First-principles data

Zn2Al2O5 (P6_3/mmc), (10-10) in-plane biaxial strain of -1% | DFT-PBEsol | hole mass (harmonic mean over directions) 1.144 m_e | energy relative to the unstrained cell 1.869 meV/atom | mean in-plane stress, positive in tension -2.732 GPa
SnGeO4 (P2_1/c), (001) in-plane biaxial strain of -0.5% | rigid-ion Morse (force field) | volume 11 Å³ per atom
InAlO3 (P63/mmc) | DFT-PBEsol | calculated smallest direct gap 2.611 eV
Mo2Se3Te (P3m1) | DFT (LDA) | calculated band gap 0.5 eV [lab value: Mo2Se3Te (alloy, P63/mmc): optical gap = 1.42 eV (1 layer, photoluminescence peak)]
Mn2FeTe3 (R-3c), at a pressure of 4 GPa | DFT-PBEsol | change in volume -9.011 %
Mo2Co3Pt3 (Pmmm) | DFT-r2SCAN | net moment 0.6 μB per atom
alpha-cristobalite SiO2 (P41212) | rigid-ion Morse (force field) | volume 13 Å³ per atom [lab value: volume = 14.11 Å³/atom (10 K, diffraction)]
CdHgSSe (P3m1) | DFT-PBE | lattice constant a 4.314 Å | lattice constant c 7.033 Å | density 6.214 g/cm³ | mean distance to the nearest neighbour 2.604 Å
SiGe (P6_3/mmc) | DFT-PBE | longitudinal speed of sound in a polycrystal 4.869 km/s | transverse speed of sound in a polycrystal 2.447 km/s | elastic Debye temperature 308.5 K
LuScGa2O6 (P-3m1) | revPBE (remark: doubtful: it includes the strain energy of another functional's geometry) | energy of formation -2.5 eV per atom
B7P3Sb4 (R3m) | PET-MAD-S 1.6+D3(BJ) (machine-learned potential) | energy of formation 0.1 eV per atom
hcp aluminium (P6_3/mmc) | rVV10 (remark: without LO-TO splitting) | top optical phonon 310 cm⁻¹